Q: What does GW (G0W0 from PBE) give for MgPbSSe in #160?
A: The calculated band gap is 1.34 eV.

Q: What does GGA-PBEsol give for InHgO in #47 (under 15 GPa)?
A: The calculated band gap is 0.00 eV.

Q: What does HSE give for niobium monophosphide in #109 (uniaxial strain ∥ [001]: +3%)?
A: The calculated band gap is 0.00 eV.
Experimentally, unstrained NbP (I41md) has a band gap of 0 eV (a metal, no gap).

Task: estimate the GGA-PBE result for CoZnO2 in #156 (non-spin-polarized).
Answer: calculated band gap 0.00 eV

Q: What does LDA give for BaCaTi2O6 in I-42m (on the lattice of SrCaTi2O6)?
A: The calculated band gap is 2.09 eV.

Task: estimate the GGA-PBEsol result for Os in P63/mmc (+2% biaxial strain in the (11-20) plane).
Answer: calculated band gap 0.00 eV
Experimentally, unstrained Os (P63/mmc) has a band gap of 0 eV (a metal, no gap).

Q: What does GGA-PBE give for ZrHfGe2Si2 in C2 (on the lattice of ZrTiGe2Si2)?
A: The calculated band gap is 0.00 eV.

Q: What does GGA-PBEsol give for Ga4N2PAs in #6?
A: The calculated band gap is 0.00 eV.

Task: estimate the GGA-PBE result for Fe7PtPd6 in #123 (under biaxial strain of +1.5% in the (001) plane).
Answer: calculated band gap 0.00 eV

Q: What does AM05 give for Hf6C5 in C2/m (+2.4% biaxial strain in the (001) plane)?
A: The calculated band gap is 0.00 eV.

Task: estimate the PBE0@PBE result for InGaSSe in P3m1 (+2.4% biaxial strain in the (0001) plane).
Answer: calculated band gap 1.33 eV

Task: estimate the GGA-PBE result for Ni2GeSi in P4/mmm.
Answer: calculated band gap 0.00 eV

Q: What does HSEsol give for a sheet of BiSb3SeTe5?
A: The calculated band gap is 1.07 eV.

Task: estimate the GFN1-xTB (tight binding) result for AlB5N5P in #156 (under 8 GPa) (remark: doubtful: it relaxed to a cell whose proportions differ from the given one's by over 8%).
Answer: calculated band gap 0.00 eV

Q: What does GW (G0W0 from PBE) give for vaterite calcium carbonate (Ama2 model) (under 10 GPa)?
A: The calculated band gap is 7.43 eV.

Q: What does HSE give for a 2D sheet of H2MnO2 (under an in-plane biaxial strain of +2%)?
A: The calculated band gap is 1.97 eV.

Q: What does GFN1-xTB (tight binding) give for γ-CuBr in F-43m (+2% biaxial strain in the (001) plane)?
A: The calculated band gap is 2.15 eV.
As measured, unstrained CuBr (cubic, F-43m) has a band gap of 2.94 eV (300 K, direct).

Task: estimate the PBE0@PBE result for SrIn2SbP in #186 (uniaxial strain ∥ [0001]: +1%) (remark: doubtful: the step to a band edge, which was taken from another method's bands, may not hold here).
Answer: calculated band gap 0.50 eV

Task: estimate the r²SCAN result for CuPt-ordered Ga2PAs in R3m (on the lattice of Al2PAs).
Answer: calculated band gap 1.42 eV
Measurements on unstrained GaP0.5As0.5 (alloy, F-43m) find a band gap of 2.05 eV.

Q: What does HSE06+D3(BJ) give for Hg2STe in P-4m2 (+1% biaxial strain in the (001) plane)?
A: The calculated band gap is 0.00 eV.

Q: What does r²SCANh give for ordered RbSr0.5Ba0.5Br3 in #14?
A: The calculated band gap is 5.67 eV.

Task: estimate the rev-vdW-DF2 result for GeBi2Te4 in #166 (under biaxial strain of -1% in the (0001) plane).
Answer: calculated band gap 0.57 eV
When unstrained GeBi2Te4 (R-3m) is measured, the band gap is 0.2 eV.

Q: What does rev-vdW-DF2 give for Ta2NbAsO10 in #6 (under 20 GPa)?
A: The calculated band gap is 0.49 eV.

Task: estimate the PBE+D3(BJ) result for ordered NbWSe3.5Te0.5 in #8 (+3% (100) biaxial strain, out-of-plane dimension fixed).
Answer: calculated band gap 0.00 eV

Task: estimate the HSE06@PBE result for AuGaGeSe4 in #82.
Answer: calculated band gap 1.25 eV

Q: What does RPBE give for a sheet of ScSbSeTe2 (+0.5% uniaxial strain along a shortest lattice vector) (remark: doubtful: the k-points may have missed a band edge, or a crossing of bands)?
A: The calculated band gap is 0.96 eV.

Task: estimate the HSE06@PBE result for rutile MgF2 in P42/mnm (+1.6% biaxial strain in the (001) plane, other dimensions held).
Answer: calculated band gap 8.93 eV
Experiment gives unstrained MgF2 (P42/mnm) a band gap of 12.0 eV.

Task: estimate the GGA-PBE result for LaYGa2O6 in #121 (fixed LaYAl2O6 cell).
Answer: calculated band gap 3.77 eV

Task: estimate the PBE+D3(BJ) result for ordered SnSe1.25S0.75 in #8 (uniaxial strain ∥ [100]: +1%).
Answer: calculated band gap 0.39 eV

Task: estimate the HSE result for B3AlN4 in #215.
Answer: calculated band gap 5.01 eV

Q: What does HSE give for In3ScO6 in #146?
A: The calculated band gap is 3.71 eV.

Q: What does GW (G0W0 from PBE) give for lunar caustic in #160?
A: The calculated band gap is 3.95 eV.